crystal; symmetry; case; method; remark; result; experiment
Si2 Ta1 Ti1; P4/mmm; -; GGA-PBEsol; without LO-TO splitting; highest optical phonon frequency at Γ 354 cm⁻¹; -
Ga1 N2 Y1; P4̄m2; -; GGA-PBE; -; θ_D from the mean sound velocity 355.7 K; -
B2 N1 P1; P4̄m2; -; MS2; doubtful: it includes the strain energy of another functional's geometry; formation energy from the elements -0.43 eV/atom; -
Li3Sb; Fm-3m; +1.6% biaxial strain in the (001) plane; HSE06@PBE; -; calculated E_g^dir 2.929 eV; Li3Sb (Fm-3m): smallest direct gap 3.1 eV (film, optical)
L12 PdCu₃; -; +0.8% biaxial strain parallel to (001); r²SCAN; -; "DOS within ~0.2 eV of E_F 0.358 states/eV per atom; intraband plasma frequency ω_p (isotropic average) 7.143 eV; ħω_p,ab 7.089 eV; c-axis Drude plasma frequency 7.249 eV; direction-averaged ρλ 8.114 10⁻¹⁶ Ω m²; (ρλ)_ab 8.110 10⁻¹⁶ Ω m²"; -
Al1 In2 N3; P3̄m1; uniaxial strain ∥ [0001]: -2.4%; revPBE; -; calculated E_gap 1.30 eV; -
As1 K1 Sn1; P6₃mc; -; PET-MAD-S 1.6 (machine-learned potential); -; "mean κ_lat (T = 300 K) 3.275 W m⁻¹ K⁻¹; phonon thermal conductivity perpendicular to the c-axis at 300 K 3.970 W m⁻¹ K⁻¹; lattice thermal conductivity parallel to c (300 K) 1.885 W m⁻¹ K⁻¹; Tr(κ_L)/3 at 300 K with zero isotopic mass variance 3.325 W m⁻¹ K⁻¹"; -
orthorhombic thallium monoiodide; -; -; revPBE; -; formation energy from the elements -0.92 eV/atom; formation enthalpy -0.6416 eV/atom (298 K)
Be2C; Fm-3m; +0.8% uniaxial strain along [111]; GW (G0W0@PBE); -; calculated E_gap 1.93 eV; -
SrHgO2; R-3m; +1.5% biaxial strain in the (0001) plane, other dimensions held; r²SCAN; -; "E_strained − E_unstrained 2.653 meV per atom; mean biaxial stress (tension positive) 1.591 GPa"; -
zinc blende cadmium(II) telluride; -; (001) in-plane biaxial strain of +2.4%, no out-of-plane cell relaxation; r²SCAN; -; CBM effective mass 0.08 m0; unstrained CdTe (F-43m): electron mass 0.0963 m_e
Cu1 Ir1; P6̄m2; -; vdW-DF-cx; doubtful; Fermi velocity averaged over the Fermi surface 3.049 10⁵ m/s; -
cristobalite-type boron arsenate; I4̄; under an applied pressure of 2.5 GPa; GGA-PBEsol; -; mean atomic volume 11.0 A^3/atom; BAsO4 (I-4) at ambient pressure: volume 11.26 Å³/atom (diffraction)
face-centered cubic gold; -; -; GGA-PBEsol; -; intrinsic resistivity at 300 K 2.4 uOhm cm; resistivity 2.3 μΩ cm (298 K)
Al1 Cu1 Ti1; I4mm; -; GGA-PBEsol; -; mean atomic volume 14.1 A^3/atom; -
ScInAlN3; P3m1; -; GGA-PBEsol; -; "lowest zone-centre optic mode frequency (negative when imaginary) 132.0 cm⁻¹; mean electronic dielectric constant ε_∞ 8.212; orientation-averaged linear thermal expansion coefficient α_L(300 K) 8.996 ppm/°C; α_⊥c(300 K) 8.955 ppm/°C; linear expansion coefficient α_∥c at 300 K 9.077 ppm/°C; mode-averaged Grüneisen parameter at T = 300 K 1.925"; -
antifluorite sodium monosulfide; -; under an applied pressure of 4 GPa; GGA-PBEsol; -; mean atomic volume 20.5 A^3/atom; Na2S (Fm-3m) at ambient pressure: volume 23.39 Å³/atom (diffraction)
beta-elemental tin; -; (001) in-plane biaxial strain of +2.4%, no out-of-plane cell relaxation; PBE+D3(BJ); -; "DOS within ~0.2 eV of E_F 0.505 states/eV per atom; Fermi velocity averaged over the Fermi surface 12.55 10⁵ m/s; intraband plasma frequency ω_p (isotropic average) 8.882 eV; ħω_p,ab 9.172 eV; c-axis Drude plasma frequency 8.273 eV; direction-averaged ρλ 8.486 10⁻¹⁶ Ω m²"; -
2H-aluminium nitride; -; uniaxial strain ∥ [112̄0]: +0.75%; PBE+D3; -; "E_strained − E_unstrained 0.594 meV per atom; uniaxial tensile stress (negative in compression) 2.414 GPa"; -
full-Heusler HfNi₂Sn; -; -; LDA; -; "DOS within ~0.2 eV of E_F 0.505 states/eV per atom; Fermi velocity averaged over the Fermi surface 4.160 10⁵ m/s"; -
L21 YCu₂In; -; -; LDA; -; mean atomic volume 16.8 A^3/atom; volume 17.98 Å³/atom (diffraction)
Al1 In3 P4; P3m1; -; GGA-PBEsol; without LO-TO splitting; highest optical phonon frequency at Γ 423 cm⁻¹; -
Al1 Pb1; P4/mmm; -; rSCAN; -; mean atomic volume 24.9 A^3/atom; -
D022 titanium trialuminide; -; -; GGA-PBEsol; -; "elastic stiffness coefficient c13 48.46 GPa; elastic stiffness coefficient c33 227.0 GPa; elastic stiffness coefficient c44 98.02 GPa; isotropic Poisson ratio (VRH) 0.176; aggregate compressional wave velocity V_P 8.261 km s⁻¹; transverse sound velocity v_t of the polycrystalline aggregate 5.179 km s⁻¹"; C13 45.5 GPa (tetragonal, single crystal), C33 217.5 GPa (tetragonal, single crystal), C44 92 GPa (tetragonal, single crystal), Poisson's ratio 0.18